Simulation summary

Al₂NP (space group P3m1, No. 156), pressurized to 1.5 GPa by r²SCAN => theoretical band gap 0.00 eV
RbGaH₄ (space group F-43m, No. 216), biaxially strained by +1% in the (111) plane, cell otherwise fixed by r²SCAN => theoretical band gap 5.18 eV
delta′-niobium nitride, -1.6% [0001] uniaxial strain by r2SCAN+rVV10 => theoretical band gap 0.00 eV [observed: unstrained NbN (phase not stated): band gap = 0 eV (a metal, no gap)]
Mg₂ZrRh₄In (space group P4/mmm, No. 123) by GGA-PBEsol => theoretical band gap 0.00 eV
V₂Ni (space group P-3m1, No. 164) by MS2 => theoretical band gap 0.00 eV
Fe₃Co₂Ni (space group P2/m, No. 10) by DFT-LDA => theoretical band gap 0.00 eV
Mg₃S₂Se (space group Immm, No. 71) by evGW0@r2SCAN => theoretical band gap 3.91 eV
TiNbWAl (space group Cmm2, No. 35) by rSCAN => theoretical band gap 0.00 eV
MgNiO₂ (space group I4₁/amd, No. 141), biaxially strained by +2% in the (001) plane, cell otherwise fixed by PBEsol+DMFT (remark: not the ground state) => theoretical band gap 4.63 eV
Zr₂Cu₂Si₂AsP (space group P4mm, No. 99) by HISS+SOC => theoretical band gap 0.00 eV
Hf₃ZrC₂N₂ (space group P4/mmm, No. 123) by HSE => theoretical band gap 0.00 eV
zinc orthovanadate (space group P-1, No. 2), pressurized to 5 GPa by GGA-PBEsol => theoretical band gap 2.33 eV [observed: Zn3V2O8 (Cmce) at ambient pressure: band gap = 2.96 eV (powder, UV-vis absorption edge with integrating sphere)]
CaAu₂P₄ (space group I4/mmm, No. 139), with the lattice vectors of CaNi₂P₄ by r²SCAN => theoretical band gap 0.00 eV
Rb2TeBr5Cl (space group I4) by r2SCAN+D3(BJ)-ATM => theoretical band gap 2.26 eV
SnPbGe₄ (space group Imm2, No. 44) by r2SCAN+SOC => theoretical band gap 0.00 eV
NbWSbP (space group Imm2, No. 44) by TM => theoretical band gap 0.00 eV
LaPdIn₂ (space group Fm-3m, No. 225) by HSE => theoretical band gap 0.00 eV
SrPdO₃ (space group C2/m, No. 12), with the lattice vectors of BaPdO₃ by WC => theoretical band gap 1.29 eV
Ti4AgInN2 (space group P-6m2) by HSE => theoretical band gap 0.00 eV
K₂SrMg₂S₄ (space group C2/m, No. 12) by HSE => theoretical band gap 3.49 eV
B2 NiMn (space group Pm-3m), +1.5% uniaxial strain along [111] by HSE => theoretical band gap 0.00 eV [observed: unstrained NiMn (L1_0, P4/mmm): band gap = 0 eV (a metal, no gap)]
Nb₂Ta₄Mo₃ (space group P-3m1, No. 164), with the lattice vectors of Nb₂W₄Mo₃ by HSE => theoretical band gap 0.00 eV
chalcopyrite silver aluminum sulfide by DD-r2SCANH => theoretical band gap 3.63 eV [observed: band gap = 3.13 eV (chalcopyrite)]
InGaAl₂N₃Sb (space group Pm, No. 6), with the lattice vectors of InGaAl₂N₃As by OFR2 => theoretical band gap 0.00 eV